Calculated properties

1. YPt2 (space group Fd-3m): DFT-PBE enthalpy of formation -1.1 eV atom⁻¹
2. technetium cobalt silicide TcCoSi (space group Pnma, No. 62): DFT-r2SCAN enthalpy of formation -0.4 eV atom⁻¹
3. (C2H4O2)2(Cl2) (space group P-1): r2SCAN+D4 enthalpy of formation -0.5 eV atom⁻¹
4. potassium nickel arsenide KNiAs (space group Pnma, No. 62): DFT-r2SCAN enthalpy of formation -0.4 eV atom⁻¹
5. scandium thorium sulfide Sc₂ThS₄ (space group C2/m, No. 12): DFT-r2SCAN enthalpy of formation -2.2 eV atom⁻¹
6. AsSCl (space group Pnma): r2SCAN+rVV10 enthalpy of formation -0.5 eV atom⁻¹
7. lead zirconium fluoride PbZrF₆ (space group Cmme, No. 67): DFT-PBE enthalpy of formation -3.2 eV atom⁻¹
8. Li-Sn compound LiSn (space group I4₁/a, No. 88): DFT-r2SCAN enthalpy of formation -0.3 eV atom⁻¹ [experiment: LiSn (ζ): formation enthalpy -0.364 eV/atom]
9. LaNi2GaGe (space group I4mm): DFT-r2SCAN enthalpy of formation -0.6 eV atom⁻¹
10. KI (space group Pm-3m): DFT-PBE enthalpy of formation -1.4 eV atom⁻¹ [experiment: KI (NaCl type, Fm-3m): formation enthalpy -1.7 eV/atom (298 K)]
11. cesium lithium fluoride CsLiF₂ (space group I4̄2d, No. 122): r2SCAN+rVV10 enthalpy of formation -3.0 eV atom⁻¹
12. beryllium aluminum carbide Be₄Al₄C₅ (space group R3m, No. 160): DFT-PBE enthalpy of formation -0.1 eV atom⁻¹
13. VOF₂ (space group Ima2, No. 46): r2SCAN+U+rVV10 enthalpy of formation -2.8 eV atom⁻¹
14. lithium silicide LiSi (space group I4₁/a, No. 88): r2SCAN+rVV10 enthalpy of formation -0.2 eV atom⁻¹ [experiment: formation enthalpy -36.61 kJ/mol (powder, 298 K)]
15. Pd-Cu-Zn compound Pd₄CuZn₃ (space group P4/mmm, No. 123), non-spin-polarized: DFT-r2SCAN enthalpy of formation -0.5 eV atom⁻¹
16. La-Pt-Cd compound LaPt₄Cd (space group Cmmm, No. 65): DFT-r2SCAN enthalpy of formation -0.8 eV atom⁻¹
17. CuGa₂PN₄ (space group I4̄, No. 82): DFT-r2SCAN enthalpy of formation -0.4 eV atom⁻¹
18. manganese chromium tantalum oxide Mn₂CrTaO₆ (space group R3, No. 146): r2SCAN+U enthalpy of formation -2.5 eV atom⁻¹
19. Ac2VTcO6 (space group P21/c): DFT-r2SCAN enthalpy of formation -3.0 eV atom⁻¹
20. CaTi2O4 (space group I4122): DFT-r2SCAN enthalpy of formation -3.1 eV atom⁻¹
21. rubidium copper nickel sulfide RbCuNi₂S₄ (space group C2/m, No. 12): DFT-r2SCAN enthalpy of formation -0.6 eV atom⁻¹
22. Co-Pd-Sn compound CoPd₃Sn₄ (space group Pm, No. 6), non-spin-polarized: DFT-r2SCAN enthalpy of formation -0.3 eV atom⁻¹
23. La-Ni-Cd-Sn compound La₆NiCdSn (space group Immm, No. 71): DFT-r2SCAN enthalpy of formation -0.3 eV atom⁻¹
24. emplectite BiCuS₂: DFT-PBE enthalpy of formation -0.3 eV atom⁻¹ [experiment: formation enthalpy -138.2 kJ/mol, or -0.3581 eV/atom (298 K, EMF)]
25. BeIF (space group P2₁/c, No. 14): HSE06+D3 enthalpy of formation -1.9 eV atom⁻¹
26. potassium nickel fluoride K₂NiF₅ (space group P4/mmm, No. 123): r2SCAN+U enthalpy of formation -2.6 eV atom⁻¹
27. MnOCl₂ (space group Immm, No. 71): r2SCAN+U+rVV10 enthalpy of formation -1.1 eV atom⁻¹
28. K-Mg-Pb compound K₂MgPb (space group Cmcm, No. 63): DFT-r2SCAN enthalpy of formation -0.2 eV atom⁻¹
29. Ag₃SbS₄ (space group R3c, No. 161): DFT-r2SCAN enthalpy of formation -0.1 eV atom⁻¹
30. KPrO2 (space group R-3m): DFT-HSE06 enthalpy of formation -2.6 eV atom⁻¹
31. NbReO₄Cl₄ (space group C2, No. 5): r2SCAN+rVV10 enthalpy of formation -1.7 eV atom⁻¹
32. BaMgTe2 (space group P21/c): r2SCAN+rVV10 enthalpy of formation -1.5 eV atom⁻¹